mTASK gives PtLaSbO6 (P312) ((10-10)-plane biaxial strain: -0.8%) a theoretical VBM–CBM gap of 3.29 eV.
HSEsol gives CoSnO3 (R-3) (-3% uniaxial strain along [0001]) a theoretical VBM–CBM gap of 2.49 eV.
HSE06+D3(BJ) gives stibnite Sb2S3 (Pnma) a theoretical VBM–CBM gap of 1.83 eV. Measurements on it find a band gap of 1.7 eV (orthorhombic stibnite, single crystal, optical absorption).
HSE06 gives InAl3Ru2Ag (Amm2) ((001)-plane biaxial strain: +1.2%) a theoretical VBM–CBM gap of 0.00 eV.
HSE06 predicts that SnTe2 (P6_3/mmc) has a theoretical VBM–CBM gap of 0.00 eV.
HISS predicts that Hf2CAs (P6_3/mmc) ((0001)-plane biaxial strain: -2%) has a theoretical VBM–CBM gap of 0.00 eV.
HISS predicts that VUC2 (Pnma) has a theoretical VBM–CBM gap of 0.00 eV.
PBE0 gives In2Ge2O7 (Fd-3m) (+0.75% biaxial strain in the (111) plane) a theoretical VBM–CBM gap of 3.80 eV. In experiments on unstrained In2Ge2O7 (C2/m), the band gap is 4.43 eV.
HSE06 predicts that ordered Ga0.75Al0.25Sb0.25As0.75 (P3m1) has a theoretical VBM–CBM gap of 0.31 eV.
HISS predicts that PtSeO4 (Cmcm) has a theoretical VBM–CBM gap of 2.55 eV.
r2SCAN predicts that Y3Zn2Ga (P-3m1) (+2.4% biaxial strain in the (0001) plane) has a theoretical VBM–CBM gap of 0.00 eV.
r²SCAN+rVV10 predicts that Sn4HgSeTe4 (I4mm) has a theoretical VBM–CBM gap of 0.00 eV.